Computed values

crystal; symmetry; case; functional; remark; result; measured
monoclinic InNbO2S2; P2_1, monoclinic; under biaxial strain of -0.8% in the (001) plane; GGA-PBEsol; -; volume 15.6 Å³ per atom; -
tetragonal Pb4SeSTe2; P4/mmm, tetragonal; -; GFN1-xTB (tight binding); -; "shear modulus (Hill average) 46.38 GPa; Young's modulus (Hill average) 120.3 GPa; elastic constant C11 309.3 GPa; elastic constant C12 -7.05 GPa; elastic constant C13 -4.36 GPa; elastic constant C33 300.4 GPa"; -
orthorhombic Ca2PbSn5; Pmmm, orthorhombic; -; PET-MAD-S 1.6 (machine-learned potential); -; bulk modulus 44 GPa; -
GeSSe; -; two-dimensional crystal, -0.8% equibiaxial in-plane strain; GGA-PBE; doubtful; electron affinity 5.61 eV; -
cubic barium hexaboride (BaB6); Pm-3m, cubic; -; r²SCAN; -; volume 11.1 Å³ per atom; volume 11.11 Å³/atom (diffraction)
tetragonal K2HI; P4/mmm, tetragonal; under 1 GPa; GGA-PBEsol; -; "lattice constant a 3.850 Å; lattice constant c 7.647 Å; density 3.020 g/cm³; mean distance to the nearest neighbour 3.262 Å; mean distance from the K site to its 9 nearest neighbours 3.332 Å"; -
Ga3B3As2Sb4; Cm; -; GGA-PBEsol; -; energy of formation 0.17 eV per atom; -
monoclinic Au2BiSbS4; Cc, monoclinic; +1.5% strain applied along the [001] axis; GGA-PBE; doubtful: the cell may not be fully relaxed; mean electron mass 0.86 electron masses; -
orthorhombic Ga2SbP2As; Imm2, orthorhombic; -; HSE03; -; theoretical band gap 0.00 eV; -
rhombohedral VCo2AlO6; R3, rhombohedral; -; r²SCAN; -; theoretical band gap 0.00 eV; -
In; Pm-3m; -; GGA-PBEsol; -; "density of states within about 0.2 eV of the Fermi level 0.531 states/eV per atom; mean Fermi velocity 13.70 10⁵ m/s; elastic constant C11 90.08 GPa; elastic constant C12 16.73 GPa; elastic constant C44 -5.53 GPa"; -
tetragonal KBa4Sb3O; I4/mcm, tetragonal; -; r²SCAN; -; "lattice constant a 8.905 Å; lattice constant c 16.68 Å; density 4.869 g/cm³; mean distance to the nearest neighbour 2.869 Å; shortest distance from K to its first shell of neighbours 3.577 Å; longest distance from K to its first shell of neighbours 3.577 Å"; a = 8.824, c = 16.594 Å
trigonal MgZnSSe; P3m1, trigonal; +1.6% strain applied along the [0001] axis; GW (G0W0@PBE); -; theoretical band gap 3.05 eV; -
germanium-II; -; -; GFN1-xTB (tight binding); -; "density of states within about 0.2 eV of the Fermi level 0.407 states/eV per atom; mean Fermi velocity 12.68 10⁵ m/s; energy relative to the lonsdaleite structure 451.8 meV/atom"; -
rock-salt lead telluride; Fm-3m, cubic; under biaxial strain of +1.6% in the (111) plane; GFN1-xTB (tight binding); -; volume 30.4 Å³ per atom; unstrained PbTe (Fm-3m): volume 33.73 Å³/atom (diffraction)
WC-type niobium nitride; P-6m2, hexagonal; under biaxial strain of +1.5% in the (11-20) plane; r²SCAN; -; density of states within about 0.2 eV of the Fermi level 0.066 states/eV per atom; -